| compound | space group | system | lab value | method | remark | result |
|---|---|---|---|---|---|---|
| ordered Sn₀.₂₅Ge₀.₇₅O₂ | Cmmm | -1.5% uniaxial strain along [001] | - | PBE | - | average electron effective mass 0.20 m_0 |
| cubic CsPbF3 | Pm-3m | +1.5% biaxial strain in the (001) plane, other dimensions held | - | PBE | doubtful | lowest zone-centre optic mode frequency (negative when imaginary) -27.57 cm-1 |
| B₂NP | P-6m2 | - | - | GFN1-xTB (tight binding) | doubtful: it relaxed to a cell whose proportions differ from the given one's by over 8% | mean atomic volume 12 Å^3/atom |
| WMoSeTe₃ | P3m1 | - | - | LDA | - | mean atomic volume 23 Å^3/atom |
| TiNb₃Li₄ | Im-3m | -1% biaxial strain in the (111) plane | - | LDA | - | mean atomic volume 14 Å^3/atom |
| TiTaNbN₃ | Pmm2 | +2% uniaxial strain along [001], other dimensions held | - | PBEsol | - | electronic density of states near the Fermi level (within about 0.4 eV) 0.438 states/eV per atom; E_strain 6.650 meV atom⁻¹; σ_uniaxial (tensile > 0) 10.68 GPa |
| wurtzite ZnS | P63mc | -1.5% biaxial strain in the (0001) plane, other dimensions held | unstrained ZnS (2H, P63mc): band gap 3.91 eV (2 K, gap at Gamma) | GW (G0W0 from PBE) | - | calculated smallest valence-to-conduction band gap at the same k-point 3.298 eV |
| BiOI | - | 2D slab, +3% uniaxial strain along a shortest lattice vector, other dimensions held | - | PBE0@PBE | - | calculated band gap Eg 3.0 eV |
| Ag₃Sb | P-6m2 | - | - | LDA | doubtful: it includes the strain energy of another functional's geometry | total energy with respect to the Pmmn structure 128.8 meV atom⁻¹ |
| gamma-GaSe | - | - | - | MACE-MPA-0+D3(BJ) (machine-learned potential) | - | lowest zone-centre optic mode frequency (negative when imaginary) 57.88 cm-1 |
| thortveitite-type In2Ge2O7 | C2/m | at 5 GPa | In2Ge2O7 (C2/m) at ambient pressure: band gap 4.43 eV | HSE06@PBE | - | calculated smallest valence-to-conduction band gap at the same k-point 3.748 eV |
| ordered Ga₀.₄Al₀.₆Sb | I-4m2 | at 6 GPa | - | r²SCAN | - | calculated smallest valence-to-conduction band gap at the same k-point 1.036 eV |
| CaSrNb2O6 | P4/mmm | - | - | r²SCAN | - | density ρ 5.241 g/cc; average nearest-neighbor distance 2.168 Å; unit-cell edge length a 4.018 Å; c 8.035 Å; avg. NN distance at the Ca site (12 neighbors) 2.825 Å |
| La₂ScYO₆ | P2₁/c | - | - | PBEsol | - | ΔHf -3.6 eV per atom |
| Pd₃Co₃GeSi₂ | P-6 | spins ferromagnetic | - | PBEsol | - | net magnetic moment μ 0.2 μB/atom |
| cubic BAs | - | - | volume 13.63 Å³/atom (diffraction) | LDA | - | mean atomic volume 13 Å^3/atom |
| Zn₄SSeTe₂ | Pm | - | - | PBE+D3(BJ) | - | average electron effective mass 0.10 m_0 |
| Ga5P3As2 | Imm2 | - | - | r²SCAN | doubtful | average electron effective mass 0.19 m_0 |
| Ti3Mo3Si4 | Amm2 | - | - | PBEsol | - | ΔHf -0.6 eV per atom |
| GaInAsSb | P3m1 | - | - | MACE-MPA-0 (machine-learned potential) | - | Hill shear modulus 23.15 GPa; Young's modulus (Voigt–Reuss–Hill average) 59.86 GPa; elastic stiffness constant C11 79.07 GPa; elastic stiffness constant C12 36.39 GPa; elastic stiffness constant C13 25.56 GPa; elastic stiffness constant C33 101.4 GPa |
| AuSbW₂O₈ | P2 | - | - | PBEsol | - | unit-cell edge length a 5.106 Å; cell parameter along the b axis 5.754 Å; c 5.423 Å; density ρ 8.489 g/cc; average nearest-neighbor distance 1.892 Å; conventional unit-cell parameter β 90.21 deg |
| InGa₂AlSb₄ | Pmm2 | - | - | r²SCAN | - | mean atomic volume 31 Å^3/atom |
| ordered Cs₀.₅Rb₀.₅I₄ | Pc | - | - | PBE | - | ΔHf -0.8 eV per atom |
| Pb₂ZrTiO₆ | P4/mmm | - | - | PBEsol | doubtful | average electron effective mass 0.74 m_0 |